* In2PSb (P3m1), (11-20) surface, 4.4 Å film: DFT-PBEsol calculated band gap 1.56 eV
* Sr2MnO4, (001) film, about 12 Å thick: DFT (LDA) (remark: not the ground state) calculated band gap 0.00 eV
* α-cristobalite germanium dioxide, (001) slab, 9.1-Å-thick slab: HSE06@PBE calculated band gap 3.87 eV [lab value: bulk GeO2 (rutile, P42/mnm): band gap = 4.6 eV (single crystal, spectroscopic ellipsometry)]
* brookite (titanium dioxide), (010) slab, 13.9-Å-thick slab: DFT-PBE calculated band gap 2.25 eV [lab value: bulk TiO2 (brookite, Pbca): band gap = 3.2 eV (approximate)]
* cinnabar-type mercury telluride, (10-10) slab, 13.7-Å-thick slab: HSE06@PBE calculated band gap 1.26 eV [lab value: bulk HgTe (F-43m): band gap = 0 eV (a semimetal, at an unstated temperature)]
* Al2SbAs (P-4m2, No. 115): PBE0 calculated band gap 2.05 eV
* Sc4O3Se2S (C2): DFT (LDA) calculated band gap 0.68 eV
* orthorhombic dicobalt phosphide, (010) slab, 3.5-Å-thick slab: DFT-PBEsol calculated band gap 0.00 eV
* Ti2GaSeS2 (C2): DFT-PBEsol calculated band gap 0.00 eV
* rock-salt CaTe (Fm-3m): DFT-HSE06 calculated band gap 2.28 eV [lab value: optical gap = 4.1 eV]
* gallium arsenide, (110) slab, 8.1-Å-thick slab: DFT-PBEsol calculated band gap 1.12 eV [lab value: bulk GaAs (zincblende, F-43m): band gap = 1.4 eV]
* rock-salt lead selenide: DFT-HSE06 calculated band gap 0.55 eV [lab value: band gap = 0.26 eV (halite, 298 K)]
* tin germanide (SnGe2) (C2/m, No. 12), (100) slab, slab thickness 18.9 Å, H-passivated: PBE+D3(BJ) (remark: doubtful: so small a gap may close between the k-points) calculated band gap 0.04 eV
* cadmium stannate, thin (010)-oriented layer, approx. thickness 10 Å, Mg instead of the outermost Cd: HSE06@PBE calculated band gap 2.71 eV
* Zn3GeO4 (R3m, No. 160): DFT-HSE06 calculated band gap 1.26 eV
* α-cristobalite-like carbon dioxide: DFT-r2SCAN calculated band gap 7.53 eV
* BSb (F-43m): DFT-PBEsol calculated band gap 0.69 eV
* In5PAs4 (R3m), (11-20) surface, 4.3 Å film: DFT-r2SCAN calculated band gap 1.90 eV
* InGaO3 (R32): DFT-r2SCAN calculated band gap 2.50 eV [lab value: InGaO3 (β-Ga2O3 type, C2/m): band gap = 3.3 eV (approximate)]
* Pb3Hf2TiO9 (Cm): DFT-PBE calculated band gap 2.80 eV
* ZnGeN2 (R-3m), (10-10) surface, 5.1 Å film: HSE06+D3(BJ) calculated band gap 0.00 eV [lab value: ZnGeN2 (Pna21): band gap = 3.4 eV (vapor-liquid-solid grown, photoluminescence)]
* cesium dihydrogen phosphate (P21/m, No. 11): AM05 calculated band gap 5.18 eV
* FeB (Cmcm), (001) surface, 8.9 Å film: DFT-PBE calculated band gap 0.00 eV [lab value: bulk FeB (Pnma): band gap = 0 eV (a metal, no gap)]
* gallium aluminum nitride (GaAlN2) (P3m1, No. 156), (11-20) slab, 9.4-Å-thick slab: DFT-HSE06 calculated band gap 3.61 eV
* Co-Ir compound CoIr2 (P-3m1, No. 164), (0001) slab, 12.7-Å-thick slab: PW91 calculated band gap 0.00 eV
* HfTiSi2O8 (I-4m2, No. 119): HSEsol calculated band gap 4.12 eV
* B3NP2 (Imm2, No. 44), (100) slab, 4.5-Å-thick slab: vdW-DF-cx calculated band gap 0.00 eV
* cubic zirconia: DFT (LDA) calculated band gap 3.33 eV [lab value: band gap = 5.8 eV (cubic fluorite, indirect)]
* indium(III) telluride (R-3m, No. 166), atomically thin sheet, 3 layers thick: PBE+D3(BJ) calculated band gap 0.00 eV [lab value: bulk In2Te3 (F-43m): band gap = 1.0 eV (298 K)]
* In2GaSb2As (Cm, No. 8), (010) slab, 9.0-Å-thick slab: HSEsol calculated band gap 1.34 eV
* NiAgIn4 (I422), (100) surface, 13.3 Å film: DFT-PBEsol calculated band gap 0.00 eV
* half-Heusler YAuSn (F-43m, No. 216), (110) slab, 7.0-Å-thick slab: DFT-r2SCAN calculated band gap 0.00 eV